{"compound": "Ho2MgTiO6", "space_group": "P21, No. 4", "method": "r²SCAN", "remark": "without LO-TO splitting", "highest-frequency Γ mode without LO–TO splitting [cm-1]": 737}
{"compound": "PbICl", "space_group": "R-3m, No. 166", "method": "r²SCAN+rVV10", "remark": "without LO-TO splitting", "highest-frequency Γ mode without LO–TO splitting [cm-1]": 175}
{"compound": "CdI2", "space_group": "R-3m, No. 166", "method": "r²SCAN+rVV10", "remark": "without LO-TO splitting", "highest-frequency Γ mode without LO–TO splitting [cm-1]": 150}
{"compound": "Cs2CdSn4", "space_group": "Imm2", "method": "r²SCAN+rVV10", "remark": "without LO-TO splitting", "highest-frequency Γ mode without LO–TO splitting [cm-1]": 185}
{"compound": "N-Nb2O5", "experiment": "Nb2O5 (H, P2/m): highest zone-centre phonon = 995 cm⁻¹ (298 K)", "method": "r²SCAN", "remark": "without LO-TO splitting", "highest-frequency Γ mode without LO–TO splitting [cm-1]": 1016}
{"compound": "RbNaNb2O6", "space_group": "R3, No. 146", "method": "r²SCAN+rVV10", "remark": "without LO-TO splitting", "highest-frequency Γ mode without LO–TO splitting [cm-1]": 916}
{"compound": "PbYBiSe4", "space_group": "P2/m, No. 10", "method": "r²SCAN", "remark": "without LO-TO splitting", "highest-frequency Γ mode without LO–TO splitting [cm-1]": 192}
{"compound": "HfCl2F2", "space_group": "P2/c", "method": "r²SCAN+rVV10", "remark": "without LO-TO splitting", "highest-frequency Γ mode without LO–TO splitting [cm-1]": 518}
{"compound": "Ge2SiO6", "space_group": "C2, No. 5", "method": "r²SCAN", "remark": "without LO-TO splitting", "highest-frequency Γ mode without LO–TO splitting [cm-1]": 1049}
{"compound": "LiMgBO3", "space_group": "P63/m", "method": "r²SCAN", "remark": "without LO-TO splitting", "highest-frequency Γ mode without LO–TO splitting [cm-1]": 1246}
{"compound": "Ba3Hf2O7", "space_group": "I4/mmm, No. 139", "method": "r²SCAN", "remark": "without LO-TO splitting", "highest-frequency Γ mode without LO–TO splitting [cm-1]": 673}
{"compound": "AgScSe2", "space_group": "R-3m", "method": "r²SCAN+rVV10", "remark": "without LO-TO splitting", "highest-frequency Γ mode without LO–TO splitting [cm-1]": 255}
{"compound": "YB3O6", "space_group": "P63/m, No. 176", "method": "r²SCAN", "remark": "without LO-TO splitting", "highest-frequency Γ mode without LO–TO splitting [cm-1]": 1516}
{"compound": "TlLuF6", "space_group": "R-3, No. 148", "method": "r²SCAN", "remark": "without LO-TO splitting", "highest-frequency Γ mode without LO–TO splitting [cm-1]": 567}
{"compound": "Th3Si(P2O7)4", "space_group": "P1, No. 1", "method": "r²SCAN", "remark": "without LO-TO splitting", "highest-frequency Γ mode without LO–TO splitting [cm-1]": 1291}
{"compound": "TlGaF4", "space_group": "C2/c", "method": "HSE06", "remark": "without LO-TO splitting", "highest-frequency Γ mode without LO–TO splitting [cm-1]": 605}
{"compound": "CdSn2Br6", "space_group": "C2/m, No. 12", "method": "r²SCAN+rVV10", "remark": "without LO-TO splitting", "highest-frequency Γ mode without LO–TO splitting [cm-1]": 164}
{"compound": "zircon ErVO4", "experiment": "highest zone-centre phonon = 890 cm⁻¹ (Raman)", "method": "r²SCAN", "remark": "without LO-TO splitting", "highest-frequency Γ mode without LO–TO splitting [cm-1]": 924}
{"compound": "Rb3NbTe4", "space_group": "P-421c", "method": "r²SCAN+rVV10", "remark": "without LO-TO splitting", "highest-frequency Γ mode without LO–TO splitting [cm-1]": 263}
{"compound": "AgBiO2", "space_group": "P21/m", "method": "r²SCAN", "remark": "without LO-TO splitting", "highest-frequency Γ mode without LO–TO splitting [cm-1]": 572}
{"compound": "Ra2PbF6", "space_group": "Immm", "method": "r²SCAN", "remark": "without LO-TO splitting", "highest-frequency Γ mode without LO–TO splitting [cm-1]": 304}
{"compound": "BaB2O2(OH)2", "space_group": "C2/m, No. 12", "method": "r²SCAN", "remark": "without LO-TO splitting", "highest-frequency Γ mode without LO–TO splitting [cm-1]": 2802}
{"compound": "BaPbF4", "space_group": "P4/mmm, No. 123", "method": "r²SCAN", "remark": "without LO-TO splitting", "highest-frequency Γ mode without LO–TO splitting [cm-1]": 326}
{"compound": "iodide sodalite (Na4Al3Si3O12I)", "method": "r²SCAN", "remark": "without LO-TO splitting", "highest-frequency Γ mode without LO–TO splitting [cm-1]": 1095}
{"compound": "LuAsO4", "space_group": "Cmcm, No. 63", "experiment": "LuAsO4 (I41/amd): highest zone-centre phonon = 905 cm⁻¹ (polarised Raman)", "method": "r²SCAN", "remark": "without LO-TO splitting", "highest-frequency Γ mode without LO–TO splitting [cm-1]": 928}
{"compound": "LaScO3", "space_group": "R3c, No. 161", "method": "r²SCAN", "remark": "without LO-TO splitting", "highest-frequency Γ mode without LO–TO splitting [cm-1]": 693}
{"compound": "K2LiNbO4", "space_group": "Amm2, No. 38", "method": "r²SCAN", "remark": "without LO-TO splitting", "highest-frequency Γ mode without LO–TO splitting [cm-1]": 821}
{"compound": "Cs2Na3(CN2)2(N3)", "space_group": "P1", "method": "r²SCAN", "remark": "without LO-TO splitting", "highest-frequency Γ mode without LO–TO splitting [cm-1]": 2134}
{"compound": "InSiTe3", "space_group": "P-31m", "method": "r²SCAN+rVV10", "remark": "without LO-TO splitting", "highest-frequency Γ mode without LO–TO splitting [cm-1]": 488}
{"compound": "Be(OH)F", "space_group": "Cc", "method": "r²SCAN", "remark": "without LO-TO splitting", "highest-frequency Γ mode without LO–TO splitting [cm-1]": 3663}
{"compound": "La2O2(SO4)", "space_group": "C2/c, No. 15", "method": "r²SCAN+D4", "remark": "without LO-TO splitting", "highest-frequency Γ mode without LO–TO splitting [cm-1]": 1151}
{"compound": "LiBaBr3", "space_group": "Ama2, No. 40", "method": "r²SCAN+rVV10", "remark": "without LO-TO splitting", "highest-frequency Γ mode without LO–TO splitting [cm-1]": 308}